1. TaNbIr2 in P4/mmm, No. 123, +0.8% equibiaxial strain in (001): MACE-MPA-0 (machine-learned potential) volume per atom 16.4 Å³ per atom
2. CoSe in P63/mmc, at 4 GPa: r²SCAN volume per atom 14.1 Å³ per atom [experiment: CoSe (P63/mmc) at ambient pressure: volume 15.12 Å³/atom (diffraction)]
3. ZrSi2O6 in C222, at 2 GPa: PBEsol volume per atom 16.8 Å³ per atom
4. V2S3Se in P-6m2, No. 187, +1.5% equibiaxial strain in (0001): PBE+D3(BJ) volume per atom 17.5 Å³ per atom
5. willemite-II Si3N4 in I-43d, -1.5% biaxial strain in the (111) plane: PBE volume per atom 9.5 Å³ per atom [experiment: unstrained Si3N4 (P63/m): volume 10.40 Å³/atom (295 K, diffraction)]
6. MoIr2B4 in Immm, No. 71: PBE volume per atom 9.7 Å³ per atom
7. NaCuTe in P4/nmm, No. 129: PBE+SOC volume per atom 23.1 Å³ per atom [experiment: volume 22.73 Å³/atom (diffraction)]
8. Ni4GeSi3 in R3, No. 146, +1% equibiaxial strain in (0001): SevenNet-l3i5 (machine-learned potential) volume per atom 11.9 Å³ per atom
9. SiGe in P-3m1, No. 164: PET-OMAD-S (machine-learned potential) volume per atom 21.2 Å³ per atom
10. hafnium silicate (HfSiO4) in F-43m, No. 216: SevenNet-0+D3(BJ) (machine-learned potential) volume per atom 23.2 Å³ per atom [experiment: HfSiO4 (I41/amd): volume 10.73 Å³/atom (diffraction)]
11. La11Ni4In9 in Cmmm, No. 65: MACE-MPA-0 (machine-learned potential) volume per atom 27.3 Å³ per atom
12. BaSr2Ti3O9 in P-3m1, No. 164: PBE volume per atom 12.5 Å³ per atom
13. Au2AgSn in P-6m2, No. 187, +1.6% equibiaxial strain in (0001): BLYP volume per atom 24.9 Å³ per atom
14. Bi2VAsO8 in I-4, No. 82, -0.8% equibiaxial strain in (110): PET-OMat-S (machine-learned potential) volume per atom 13.0 Å³ per atom
15. LuYAl2O6 in R32, No. 155: PET-MAD-S 1.6+D3(BJ) (machine-learned potential) volume per atom 9.9 Å³ per atom
16. lanthanum hexaboride (LaB6) in Pm-3m, No. 221, at 2 GPa: WC volume per atom 10.0 Å³ per atom [experiment: LaB6 (Pm-3m) at ambient pressure: volume 10.26 Å³/atom (diffraction)]
17. CoIr in R-3m, No. 166: SevenNet-0 (machine-learned potential) (remark: not the ground state) volume per atom 12.7 Å³ per atom
18. WSb in P6_3/mmc, No. 194: PBE volume per atom 21.8 Å³ per atom
19. MoV3O8 in C2/m, No. 12, +1.5% equibiaxial strain in (001): SevenNet-l3i5 (machine-learned potential) volume per atom 11.0 Å³ per atom
20. HfMo2N3 in P-3m1, No. 164: PBE volume per atom 10.7 Å³ per atom
21. cristobalite-type boron phosphate in I-4, No. 82: PBEsol volume per atom 10.7 Å³ per atom [experiment: volume 10.38 Å³/atom (diffraction)]
22. GeSi2N4 in Cc: PBEsol volume per atom 10.1 Å³ per atom
23. Cu2Co3Ni3 in P-4m2: PBE volume per atom 11.2 Å³ per atom
24. SiSn in Pmma: PBEsol volume per atom 26.6 Å³ per atom